{"compound": "TaFe2", "space_group": "P63/mmc", "method": "r2SCAN0", "magnetization M [μB/atom]": 1.66}
{"compound": "AlRe2", "space_group": "I4/mmm", "method": "LDA", "formation energy per atom [eV atom⁻¹]": -0.26}
{"compound": "B2 CoAl", "space_group": "Pm-3m", "method": "OFR2", "unit cell dimension a [angstrom]": 2.819, "lab value": "a = 2.857 Å (CsCl type)"}
{"compound": "corundum-type Mg4O9Ta2", "space_group": "P-3c1", "method": "rev-vdW-DF2", "unit cell dimension a [angstrom]": 5.181, "c [angstrom]": 14.086, "lab value": "a = 5.17, c = 14.143 Å (Nb2Mn4O9 type)"}
{"compound": "EuGe3Ir", "space_group": "I4mm", "method": "optB86b-vdW", "average volume per atom [Å³/atom]": 19.7}
{"compound": "chalcopyrite silver aluminium sulfide", "space_group": "I-42d", "method": "HSE06+D3", "unit cell dimension a [angstrom]": 5.669, "c [angstrom]": 10.213, "lab value": "a = 5.707, c = 10.28 Å (chalcopyrite, 298 K)"}
{"compound": "Li2GeO3 (lithium metagermanate)", "space_group": "Cmc21", "method": "AM05", "remark": "without LO-TO splitting", "ω_max(Γ) [cm^-1]": 791}
{"compound": "EuB6 (europium hexaboride)", "space_group": "Pm-3m", "method": "GGA-PBE", "average volume per atom [Å³/atom]": 10.2, "lab value": "volume = 10.51 Å³/atom (diffraction)"}
{"compound": "witherite (BaCO3)", "space_group": "Pnma", "method": "vdW-DF-cx", "theoretical lowest direct bandgap [eV]": 4.49}
{"compound": "CdS4Sc2 thiospinel", "method": "GGA-PBE", "average volume per atom [Å³/atom]": 22.6}
{"compound": "InAs (indium(III) arsenide)", "system": "structure relaxed with r2SCAN+rVV10", "method": "QSGW", "theoretical band gap [eV]": 0.54, "lab value": "band gap = 0.36 eV (300 K)"}
{"compound": "Sr-åkermanite (Sr2MgSi2O7)", "space_group": "P-421m", "method": "r2SCAN0", "formation energy per atom [eV atom⁻¹]": -3.29, "lab value": "formation enthalpy = -921.74 kcal/mol (298 K)"}